Simulation summary

According to HSE06 hybrid DFT, PbGe<sub>4</sub>SiN<sub>8</sub> in I-4 (ε_[001] = -0.8%, uniaxial) has a computed smallest direct gap of 2.861 eV, an energy relative to the unstrained cell of 0.390 meV/atom and a uniaxial stress, positive in tension of -1.284 GPa.

According to HSE06 hybrid DFT, Zn<sub>2</sub>HgMgTeSe<sub>3</sub> in Cm (ε<sub>biax</sub> = +3% in the (001) plane, all other strains zero) has a computed smallest direct gap of 1.571 eV, a hole mass (harmonic mean over directions) of 0.303 m_e, an energy relative to the unstrained cell of 14.86 meV/atom and a mean in-plane stress, positive in tension of 2.915 GPa.

At the r2SCAN meta-GGA level, Ta2O5 in C2/m (remark: doubtful: a label or description may not fit the structure that was computed) shows a computed smallest direct gap of 3.755 eV. In experiments on Ta2O5 (Amm2), the band gap is 4.0 eV (powder, diffuse reflectance).

According to DFT (PBEsol), LuYC<sub>3</sub>N<sub>6</sub> in R3 has a computed smallest direct gap of 3.604 eV.

According to evGW0@r2SCAN, MgHg2Zn2Se5 in I-4m2 has a computed smallest direct gap of 1.427 eV.

According to DFT-LDA, GaSc<sub>4</sub>YN<sub>6</sub> in P2/m has a computed smallest direct gap of 0.200 eV.

According to HSEsol+SOC, Cs₂ZnSi in Cmcm (under biaxial strain of -3% in the (001) plane, other dimensions fixed) has a computed smallest direct gap of 0.937 eV and a hole mass (harmonic mean over directions) of 0.543 m_e.

According to evGW0@r2SCAN, C<sub>3</sub>H<sub>5</sub>AuClN in P2<sub>1</sub>/m (under 0.5 GPa pressure) has a computed smallest direct gap of 6.119 eV.

According to GLLB-SC, Mg<sub>2</sub>PbSe<sub>2</sub>Te in Immm (ε_[001] = +1.5%, uniaxial) has a computed smallest direct gap of 2.001 eV.

According to DFT-LDA, NaIF<sub>6</sub> in R-3m has a computed smallest direct gap of 3.659 eV.

According to r2SCAN meta-GGA, Pb<sub>6</sub>SSe<sub>3</sub>Te<sub>2</sub> in P3m1 has a computed smallest direct gap of 0.832 eV.

At the GLLB-SC level, monoclinic Cu<sub>2</sub>GeS<sub>3</sub> in Cc (ε<sub>biax</sub> = -3% in the (100) plane, all other strains zero) shows a computed smallest direct gap of 1.461 eV. In the lab, unstrained Cu2GeS3 (Cc) shows a band gap of 1.65 eV (powder, 295 K, quantum-efficiency edge).

According to evGW0@r2SCAN, MgB<sub>2</sub>GeO<sub>6</sub> in R-3 (strained +4.5% in shear between [1-100] and [0001]) has a computed smallest direct gap of 8.096 eV.

According to HSE06+D3, LaFCl<sub>2</sub> in R3m (under 8 GPa pressure) (remark: doubtful: two programs disagree under rev-vdW-DF2) has a computed smallest direct gap of 6.325 eV.

At the HSE06 hybrid DFT level, AlRbSe<sub>2</sub>O<sub>8</sub> in P-3m1 shows a computed smallest direct gap of 5.093 eV.

At the r2SCAN meta-GGA level, CdZn<sub>3</sub>Mg<sub>4</sub>Se<sub>8</sub> in C2 (+4.5% strain along the [001] axis, no transverse cell relaxation) shows a computed smallest direct gap of 2.146 eV.

At the HSE06 hybrid DFT level, SbGa<sub>3</sub>Se<sub>4</sub>Te<sub>2</sub> in Cm (ε_[100] = +0.8%, uniaxial) shows a computed smallest direct gap of 1.853 eV.

At the DD-r2SCANH level, Ta<sub>2</sub>CdO<sub>6</sub> in C2/m shows a computed smallest direct gap of 6.315 eV.

According to HSE06 hybrid DFT, BaCaHf₂O₆ in Fm3̄m has a computed smallest direct gap of 5.249 eV.

At the rVV10 level, C<sub>10</sub>Cl<sub>8</sub> in P2<sub>1</sub>/c shows a computed smallest direct gap of 2.075 eV.

According to DFT (PBEsol), Sn<sub>3</sub>Ba<sub>8</sub>GeP<sub>8</sub> in P1 ((001) in-plane biaxial strain of -2.4%) has a computed smallest direct gap of 0.417 eV.

At the HSE06 hybrid DFT level, Ge<sub>5</sub>Si<sub>2</sub> in R3m (under 6 GPa pressure) shows a computed smallest direct gap of 1.405 eV.

At the DFT (PBEsol) level, RbCs<sub>3</sub>OI<sub>2</sub> in Immm (ε<sub>biax</sub> = +2% in the (001) plane, all other strains zero) shows a computed smallest direct gap of 1.011 eV.

According to HSE06+D3, CCl<sub>3</sub>F<sub>3</sub>Si in C2/m (under 3 GPa pressure) has a computed smallest direct gap of 7.747 eV.